DFT results

Q: What does PBE+D3(BJ) give for a neutral Se-on-S antisite (site 4 of 4) in SnSSe (P3m1) (36-atom cell)?
A: The mean outward displacement of first-shell atoms from the defect site is 0.035 Å and the maximum change in position of a host atom is 0.036 Å.

Task: estimate the DFT (LDA) result for tetragonal Al1 Th2 (No. 140).
Answer: density of states within about 0.2 eV of the Fermi energy 1.005 states/eV per atom

Task: estimate the MEAM (force field) result for monoclinic Co2 Fe2 Mn1 Ni7 (No. 10).
Answer: bulk modulus 188 GPa

Q: What does DFT (PBEsol) give for a film with its surfaces parallel to the (112̄0) planes of tantalum monocarbide (TaC) (ca. 8 Å thick)?
A: The unit-cell edge length a is 2.855 Å, the b-axis lattice constant is 5.239 Å, the avg. NN distance r_NN is 2.138 Å and the vertical height h between the lowest and highest atoms is 5.821 Å.

Task: estimate the DFT (PBEsol) result for a sheet of Sc2PCl2I.
Answer: unit-cell edge length a 3.704 Å, b-axis lattice constant 7.224 Å and vertical height h between the lowest and highest atoms 8.667 Å

Q: What does SCAN give for a neutral O vacancy (site 4 of 4) in Sn2GeSiO8 (Cmm2) (24-atom cell, from the pure elements) (remark: doubtful: it includes the strain energy of another functional's geometry)?
A: The formation energy E_f is 4.7 eV.

Q: What does DFT (r2SCAN) give for Vac_Cu[0] (next to 1 Al and 11 Cu) in monoclinic Al1 Cu3 (No. 11) (32-atom supercell)?
A: The density of states within about 0.4 eV of the Fermi energy is 0.271 states/eV per atom.

Task: estimate the optB88-vdW result for the (110) surface of NaAuPb (Fmmm) (9.8 Å film).
Answer: work function φ 3.5 eV

Q: What does PBE+D3(BJ) give for a sheet of MgBrI (P3m1) (3 layers)?
A: The calculated VBM–CBM gap is 3.3 eV.

Task: estimate the DFT (r2SCAN) result for Nb_Ta in tetragonal Al1 Ru2 Ta1 (No. 123) (1 out of 8) (remark: doubtful: it includes the strain energy of another functional's geometry).
Answer: energy of substitution 0.4 eV

Task: estimate the DFT (r2SCAN) result for D019 Ti₃Ga (No. 194).
Answer: unit-cell edge length a 5.685 Å and unit-cell parameter c 4.617 Å
In experiments on it, a = 5.742, c = 4.635 Å (diffraction).

Q: What does DFT (PBEsol) give for Oᵢ[0] in tetragonal caesium superoxide (CsO₂) (No. 139) (-2% biaxial (001) strain, 24-atom supercell, Cs-rich conditions)?
A: The formation energy E_f is 1.5 eV.